Crystal & Space group & System & Method & Remark & Result & measured \\
\hline
HfNbSiGe & Pmm2, No. 25 & - & PET-OMAD-S (machine-learned potential) & - & lowest zone-center optical phonon frequency (negative if imaginary) 39.20 cm-1 & - \\
NaF & P6$_3$/mmc, No. 194 & - & r²SCAN & - & theoretical bandgap energy 6.26 eV & NaF (NaCl structure, Fm-3m): band gap = 11.6 eV \\
Pd4SiGe3 & P21/m & at 6 GPa & r²SCAN & - & a 5.678 Å; lattice constant b 3.460 Å; lattice parameter c 12.38 Å; density ρ 9.170 g/cm^3; mean distance to the closest neighbouring atom 2.461 Å; shortest Si nearest-neighbour distance 2.412 Å & - \\
ErS & F$\bar{4}$3m, No. 216 & under biaxial strain of -0.75% in the (001) plane & PET-OMat-S (machine-learned potential) & - & energy difference ΔE with respect to the unstrained lattice 0.652 meV per atom; mean in-plane normal stress in the tension-positive convention -0.549 GPa & - \\
ZrSSe & - & ultrathin sheet, +0.5% equibiaxial in-plane strain & PBEsol & - & lowest zone-center optical phonon frequency (negative if imaginary) 114.8 cm-1 & - \\
ordered AlP$_{0.5}$As$_{0.5}$ & P$\bar{4}$m2, No. 115 & - & LDA & without LO-TO splitting & highest phonon wavenumber at q = 0 (without LO–TO splitting) 419 cm-1 & - \\
Nb$_3$Si & P4$_2$/n, No. 86 & in the unit cell of Zr$_3$Si & r²SCAN & - & theoretical bandgap energy 0.00 eV & unstrained Nb3Si (phase not stated): band gap = 0 eV (a metal, no gap) \\
Sb$_2$Te$_3$ & R$\bar{3}$m, No. 166 & - & LDA & - & average volume per atom 30.6 Å3/atom & volume = 31.97 Å³/atom (302 K, diffraction) \\
Mn$_2$Fe$_2$PtNi$_5$ & P4mm, No. 99 & uniaxial ε_[001] = +1%, ε$_⊥$ = 0 & PBEsol & - & net spin moment 1.60 μ_B/atom & - \\
chalcopyrite-type LiPN$_2$ & - & (001) biaxial strain, ε$_∥$ = -1.5%, ε$_⊥$ = 0 & optB88-vdW & - & effective mass of electrons 0.44 m_0 & - \\
SnGe5 & C2/m & +1% biaxial strain in the (001) plane & LDA & - & theoretical bandgap energy 0.00 eV & - \\
SiAl6 & C2/m & - & PBEsol & doubtful: the k-mesh, or the interpolation on it, may be too coarse & DOS within ~0.2 eV of E$_F$ 0.389 states/eV per atom & - \\
Al$_2$TaNbN$_4$O$_2$ & P1, No. 1 & uniaxial strain ∥ [100]: -1.6% & PBE & - & a 5.364 Å; lattice constant b 5.858 Å; lattice parameter c 5.867 Å; density ρ 4.202 g/cm^3; mean distance to the closest neighbouring atom 1.835 Å; shortest N nearest-neighbour distance 1.861 Å & - \\
alpha-quartz SiO$_2$ & P3$_2$21, No. 154 & under biaxial strain of -2% in the (0001) plane & revPBE & - & lowest zone-center optical phonon frequency (negative if imaginary) 120.8 cm-1 & - \\
LaRu$_3$Si$_2$ & P6/mmm, No. 191 & - & PBEsol & - & DOS within ~0.2 eV of E$_F$ 0.950 states/eV per atom & - \\
hexagonal MgB$_2$ & - & - & rev-vdW-DF2 & - & formation energy per atom -0.07 eV atom⁻¹ & formation enthalpy = -55.66 kJ/mol (calorimetry) \\
WSeTe & - & ultrathin sheet, +0.8% equibiaxial in-plane strain & HSE06@PBE & doubtful & ionization potential 5.48 eV & - \\
TaSiC$_2$ & P6$_3$mc, No. 186 & - & PBE & - & average volume per atom 12.4 Å3/atom & - \\
GeSi$_2$N$_4$ & Pm, No. 6 & P = 10 GPa & PBE & - & low-frequency dielectric constant 8.8 & - \\
YSc$_2$In$_2$N$_5$ & Imm2, No. 44 & under biaxial strain of +2% in the (001) plane & optB88-vdW & - & directionally averaged hole effective mass (harmonic mean) 0.296 m_0 & - \\
SrAl$_2$HfO$_6$ & P4/mmm, No. 123 & P = 15 GPa & PBEsol & - & theoretical E$_g$^dir 2.835 eV & - \\
Y$_3$In$_2$Al$_2$GaN$_8$ & Cm, No. 8 & uniaxial ε_[100] = +2.4%, ε$_⊥$ = 0 & r²SCAN & - & theoretical bandgap energy 1.63 eV & - \\
As$_4$SSe$_3$I$_4$ & Pm, No. 6 & in the unit cell of Sb$_4$SSe$_3$I$_4$ & PBE+D3(BJ) & - & directionally averaged hole effective mass (harmonic mean) 1.499 m_0 & - \\
AgInTe$_2$ & P$\bar{4}$m2, No. 115 & - & PET-MAD-S 1.6 (machine-learned potential) & - & formation energy per atom -0.37 eV atom⁻¹ & AgInTe2 (I-42d): formation enthalpy = -123 kJ/mol \\